Calculated properties

Crystal	Symmetry	System	Method	V/N [Å³/atom]	lab value
NiPdMn	C2/m	at 7.5 GPa	r²SCAN	12.8	-
stannite ZnCu2SiTe4	I-42m	+1.5% biaxial strain in the (110) plane	r²SCAN	27.1	-
B7P3As2Sb2	R3m	-	GFN1-xTB (tight binding)	13.6	-
Bi2ThLi2	P-3m1	-	LDA+SOC	26.6	-
BaAuAg	C2/m	-1.5% uniaxial strain along [100]	PBEsol	27.3	-
C54 titanium digermanide	-	-3% uniaxial strain along [010]	r²SCAN	15.4	unstrained TiGe2 (Fddd): volume 15.97 Å³/atom (diffraction)
Au2Ca5	C2/c	-	PBEsol	30.6	volume 31.50 Å³/atom (diffraction)
CdNb8	I4/mmm	-	PBEsol	17.8	-
Ga2AlIn5PAs7	Pm	-	PBEsol	25.7	-
C2H6Zn	P21/c	-	rVV10	9.7	-
Mo2PbSrO8	I-4	-	OFR2	14.6	-
CdHf3C2	P63/mmc	-	r²SCAN	15.8	-
Al5InN5Sb	P3m1	-	rev-vdW-DF2	13.6	-
Zr7LaSi8	Cm	-	r²SCAN	18.6	-
cesium niobate (CsNbO3)	P4mm	-	HSE06	18.1	CsNbO3 (P21/c): volume 18.67 Å³/atom (diffraction)
RuGd3O7	Cmcm	-1.5% biaxial strain in the (010) plane	PBEsol	12.6	unstrained RuGd3O7 (Cmcm): volume 13.11 Å³/atom (diffraction)
C4H6O2	Fdd2	-	PET-OMAD-S+D3(BJ) (machine-learned potential)	8.7	-
GeSi13	Cm	-	Tersoff (force field)	20.2	-
HfTi2SrO6	P-6m2	-	PBEsol	13.2	-
Ag6Ni	R-3m	-	r²SCAN	16.4	-
Ir4N	Pm-3m	-	r²SCAN	13.3	-
MoTa3N2	P3m1	-	PET-OMAD-S (machine-learned potential)	12.8	-
hcp copper	-	+4.5% biaxial strain in the (0001) plane	GFN1-xTB (tight binding)	14.6	unstrained Cu (Fm-3m): volume 11.81 Å³/atom (diffraction)
Mg4Pd3Zn	R-3m	-	PET-MAD-S 1.6 (machine-learned potential)	16.0	-